Ir3Ge7-type Mo$_{3}$Sb$_{7}$
functional: rev-vdW-DF2
compressional wave velocity v$_{p}$: 4.66 km/s
shear wave velocity: 2.54 km/s
Debye temp.: 299 K
measured: Debye temperature 283 K (polycrystal, calorimetric, relaxation calorimetry)

MgAl2O4 spinel (Fd-3m)
functional: DFT-HSE06
remark: of the electrons alone, at long wavelengths
index of refraction: 1.69
optical birefringence: 0.000
measured: refractive index 1.72 (cubic spinel, ceramic)

chalcopyrite AgGaSe$_{2}$ (I$\bar{4}$2d, #122)
functional: RPBE
isotropic shear modulus: 17.2 GPa
isotropic Young's modulus: 45.6 GPa
Poisson's ratio of a randomly oriented polycrystal: 0.322
elastic modulus C$_{11}$: 59.6 GPa
elastic modulus C$_{12}$: 34.8 GPa
elastic modulus C$_{13}$: 35.4 GPa
measured: C11 80.1 GPa (inelastic neutron scattering), C12 51.6 GPa (inelastic neutron scattering), C13 52.6 GPa (inelastic neutron scattering)

wakefieldite (O$_{4}$VY)
functional: r2SCAN+D3
average volume per atom: 13.2 Å3/atom
measured: volume 13.28 Å³/atom (diffraction)